First-principles data

ZrMoTe4 [P-6m2, hexagonal]; r2SCAN+SOC; density of states within about 0.4 eV of the Fermi level: 0.325 states/eV per atom
Fe2AlB2 MAB phase; GGA-PBE; density of states within about 0.4 eV of the Fermi level: 0.469 states/eV per atom; spin polarisation near the Fermi level: -5.27 %; largest spin moment on one atom: 1.228 μB; vs measured: ordered moment = 1.22 μB (for Fe, 5 K, SQUID saturation magnetization per Fe atom)
YFe3 [R-3m, rhombohedral]; r²SCAN; density of states within about 0.4 eV of the Fermi level: 0.743 states/eV per atom; spin polarisation near the Fermi level: -57.78 %; largest spin moment on one atom: 2.607 μB; vs measured: ordered moment = 1.77 μB (polycrystal, for Fe, 2 K, mean over Fe sites)
Al4Ga8C3 [C2, monoclinic]; PBE+D3; density of states within about 0.4 eV of the Fermi level: 0.256 states/eV per atom
TaNbN2 [P-6m2, hexagonal]; GGA-PBEsol; density of states within about 0.4 eV of the Fermi level: 0.094 states/eV per atom
Ca2ZnGe3H2 [Pm, monoclinic], Li substitutional on Ca (site 1 of 2), sublattice concentration 1/8; GGA-PBEsol; density of states within about 0.4 eV of the Fermi level: 0.112 states/eV per atom
HfMoCN [P3m1]; DFT-LDA; density of states within about 0.4 eV of the Fermi level: 0.360 states/eV per atom
TaWO4 [Cmmm], Br substituting for O (next to 2 Ta and 1 W), 6.25% Br; WC; density of states within about 0.4 eV of the Fermi level: 0.469 states/eV per atom
TaNbC2 [P-6m2, hexagonal], neutral Nb-on-Ta antisite defect, periodic cell with 32 atoms; GGA-PBEsol; density of states within about 0.4 eV of the Fermi level: 0.390 states/eV per atom
WN(10-10) surface [P6_3mc, hexagonal], 7.6 Å slab; rev-vdW-DF2; density of states within about 0.4 eV of the Fermi level: 0.573 states/eV per atom
GaBi [P4/nmm]; GGA-PBEsol; density of states within about 0.4 eV of the Fermi level: 0.363 states/eV per atom
SrCuP [P63/mmc], neutral Cu-on-P antisite, 24-atom cell; r²SCAN (remark: doubtful); density of states within about 0.4 eV of the Fermi level: 0.210 states/eV per atom
PtNiSi2 [Pmc2_1, orthorhombic]; r²SCAN; density of states within about 0.4 eV of the Fermi level: 0.244 states/eV per atom
NbWSe3Te [P3m1, trigonal], neutral Te vacancy, periodic cell with 24 atoms; PBE+D3(BJ) (remark: doubtful); density of states within about 0.4 eV of the Fermi level: 0.295 states/eV per atom
Pb3C2Ge [P3m1, trigonal], neutral Pb vacancy (next to 1 C), periodic cell with 24 atoms; GGA-PBE; density of states within about 0.4 eV of the Fermi level: 0.321 states/eV per atom
Ag [Fm-3m]; r2SCAN+rVV10; density of states within about 0.4 eV of the Fermi level: 0.265 states/eV per atom; Drude plasma energy (mean over directions): 9.461 eV; resistivity times mean free path, ρλ (mean over directions): 8.346 10⁻¹⁶ Ω m²; vs measured: plasma energy = 9.1 eV (Drude, interband term separate)
HfTa2Nb2C5 [Cm]; GGA-PBE; density of states within about 0.4 eV of the Fermi level: 0.313 states/eV per atom
Ti3MoAl8 [Imm2, orthorhombic], Ga substitutional on Al (site 5 of 8), Ga doping level: 12.5%; GGA-PBEsol; density of states within about 0.4 eV of the Fermi level: 0.554 states/eV per atom
ZrTiGe2 [Pmma]; GGA-PBEsol; density of states within about 0.4 eV of the Fermi level: 0.564 states/eV per atom
Nb3Te4 [P6_3/m, hexagonal]; GGA-PBE; density of states within about 0.4 eV of the Fermi level: 0.434 states/eV per atom
WMoAl10 [P312, trigonal]; GGA-PBEsol; density of states within about 0.4 eV of the Fermi level: 0.194 states/eV per atom
SnGe [I-4m2]; r²SCAN; density of states within about 0.4 eV of the Fermi level: 0.092 states/eV per atom
Si5C2Ge3 [Cm, monoclinic]; GGA-PBEsol; density of states within about 0.4 eV of the Fermi level: 0.167 states/eV per atom
Ti2NbAl9 [C2/m, monoclinic]; optB88-vdW; density of states within about 0.4 eV of the Fermi level: 0.365 states/eV per atom
MoReS3Se [P3m1, trigonal], Sb substitutional on Se, 1-in-4 doping, with -3% equibiaxial strain parallel to (0001); SCAN; density of states within about 0.4 eV of the Fermi level: 0.214 states/eV per atom
TaW2N3 [P31c, trigonal]; GGA-PBE; density of states within about 0.4 eV of the Fermi level: 0.453 states/eV per atom
HfRh3 [Pm-3m, cubic]; GGA-PBEsol; density of states within about 0.4 eV of the Fermi level: 0.916 states/eV per atom
HfSnS2Se2, neutral Sn-on-S antisite defect in a sheet, periodic cell with 36 atoms; r²SCAN; density of states within about 0.4 eV of the Fermi level: 0.109 states/eV per atom
La4Sb3 [I-43d], Bi substituting for Sb, 1 in 12; GGA-PBEsol; density of states within about 0.4 eV of the Fermi level: 0.913 states/eV per atom
KNi2Se2 [I4/mmm]; DFT-LDA (remark: doubtful: the average over energy may be far from the value at the Fermi level itself, and can even change the other way); density of states within about 0.4 eV of the Fermi level: 1.103 states/eV per atom
AlRu [R-3m]; r²SCAN; density of states within about 0.4 eV of the Fermi level: 0.697 states/eV per atom
Pt2Si3C3Sn2 [P3m1]; r2SCAN+SOC; density of states within about 0.4 eV of the Fermi level: 0.234 states/eV per atom